First-principles data

4H-CSi, (0001) biaxial strain, ε = -3% by PBE+D3 → average electron effective mass 0.34 m_e [lab value: unstrained CSi (4H, P63mc): electron mass = 0.36 m_e (300 K)]
PbSeSnTe (P4/mmm, no. 123), +3% axial strain along [001] at fixed cross-section by r2SCAN → mean NN distance 3.158 Å, minimum distance from Te to its nearest neighbors 3.158 Å, distance from Te to its farthest first-shell neighbor 3.233 Å
GeLa₂Sc₂Si (I4mm, no. 107) by r2SCAN (remark: doubtful: it includes the strain energy of another functional's geometry) → enthalpy of formation -0.74 eV/atom
HfZrSe10, sheet, +0.5% biaxial strain in its plane by PBEsol (remark: doubtful) → work function 5.06 eV
Li2Fe2PAs (P4mm), +1% biaxial strain in the (110) plane by PBE → computed band-gap energy 0.00 eV
In₄SSe₃ (P3m1, no. 156), (0001) biaxial strain, ε = +1.5% by PBE+D3(BJ) → energy relative to the unstrained structure 2.576 meV/atom, average in-plane normal stress (+ tensile, − compressive) 1.120 GPa
CdCl₂ (R3̄m, no. 166) by PBE+D3(BJ) → ρ 4.057 g cm⁻³, mean NN distance 2.655 Å, lattice parameter a 3.858 Å, c lattice constant 17.46 Å, mean distance d_avg of the 6 nearest atoms from the Cd site 2.655 Å [lab value: density = 4.047 g/cm³ (C19), a = 3.846, c = 17.479 Å]
wurtzite GaSb (P6₃mc, no. 186) by SevenNet-l3i5 (machine-learned potential) (remark: without LO-TO splitting) → top zone-centre optical mode 176 1/cm [lab value: GaSb (F-43m): highest zone-centre phonon = 226 cm⁻¹ (by Raman scattering, on a bulk sample)]
Pt₄Si₄TiZr₃ (Pm, no. 6) by r2SCAN → lattice parameter a 6.570 Å, b 3.883 Å, c lattice constant 7.513 Å, ρ 10.52 g cm⁻³, mean NN distance 2.546 Å, β (conventional cell) 90.17 deg
PbSe, 2D form, uniaxial ΔL/L_0 = +0.5% along the in-plane direction orthogonal to a shortest lattice vector by r2SCAN → IP 4.61 eV
SbScSeTe₂, 2D form, uniaxial strain of +0.5% parallel to the shortest primitive vector by LDA (remark: doubtful) → EA 5.29 eV
O₅SnW (Pmn2₁, no. 31) by PET-OMAD-S (machine-learned potential) → cell volume per atom 14.0 Å³/atom
Ba₃BiCa₃InO₂ (P4̄m2, no. 115) by SevenNet-0 (machine-learned potential) → cell volume per atom 28.9 Å³/atom
AlAs₅Ga₄ (I4̄, no. 82), (001) biaxial strain, ε = -1.6% by PBEsol → cell volume per atom 22.6 Å³/atom
CdMgO₈W₂ (P2, no. 3), +3.6% axial strain along [001] at fixed cross-section by PBEsol → computed minimum direct band gap 2.865 eV
PdRuSi₂ (Pmn2₁, no. 31) by MACE-MPA-0 (machine-learned potential) → bulk modulus B_0 173 GPa
MoSSe (C2/m, no. 12), (100) biaxial strain, ε = +2% by r²SCAN+rVV10 → average electron effective mass 0.63 m_e
B3Al2As5 (C2) by PBE → cell volume per atom 17.4 Å³/atom
GeN₄Si₂ (Cc, no. 9) by GFN1-xTB (tight binding) → average electron effective mass 0.70 m_e
AgPtTi₂ (P4/mmm, no. 123) by PET-OMat-S (machine-learned potential) → lowest q = 0 optical phonon frequency ν_opt (minus sign if imaginary) 77.84 1/cm
FeIrP (Amm2, no. 38), (001) biaxial strain, ε = -1% by PBE → lattice parameter a 3.630 Å, b 10.41 Å, c lattice constant 6.062 Å, ρ 12.13 g cm⁻³, mean NN distance 2.256 Å, minimum distance from Ir to its nearest neighbors 2.261 Å
NbSSe₃Ta (P3m1, no. 156) by PBE+rVV10L (remark: doubtful: it includes the strain energy of another functional's geometry) → enthalpy of formation -0.88 eV/atom
B2 CuGd by r2SCAN → magnetic moment per atom 3.63 μ_B/atom
Li₂NbSe₇SrTa (Cmmm, no. 65) by PBEsol → ρ 5.736 g cm⁻³, mean NN distance 2.596 Å, lattice parameter a 7.239 Å, b 20.51 Å, c lattice constant 7.240 Å, average first-shell bond length around the Se site 2.554 Å
Pd₂SSe₃ (Pc, no. 7), external pressure of 2 GPa by rev-vdW-DF2 → average DOS within approximately ±0.4 eV of the Fermi level 0.561 states/eV per atom
Co₆GeSi₅ (Pmm2, no. 25), -2.25% axial strain in the [001] direction by CHGNet 0.3.0 (machine-learned potential) (remark: doubtful: it relaxed to a cell whose proportions differ from the given one's by over 8%) → cell volume per atom 11.8 Å³/atom
As₃GaIn₃Sb (Pmm2, no. 25) by r2SCAN → cell volume per atom 28.6 Å³/atom
Zn (R3̄m, no. 166) by SevenNet-l3i5 (machine-learned potential) → cell volume per atom 15.1 Å³/atom [lab value: Zn (P63/mmc): volume = 15.21 Å³/atom (diffraction)]
BaI₄Li₂ (P4̄2m, no. 111) by PBE (remark: doubtful) → direction-averaged hole mass m_h (harmonic mean) 2.896 m_e
Ge by PBEsol+SOC → cell volume per atom 23.2 Å³/atom [lab value: volume = 22.64 Å³/atom (298 K, diffraction)]
GePbSn₂ (P3m1, no. 156) by rev-vdW-DF2 → cell volume per atom 35.2 Å³/atom
MnS₂Se₂Ti₂ (C2/m, no. 12) by PBEsol → electronic DOS g(E_F) 0.485 states/eV per atom, DOS spin polarization near E_F -37.56 %, largest local spin magnetic moment μ_spin 3.260 Bohr magnetons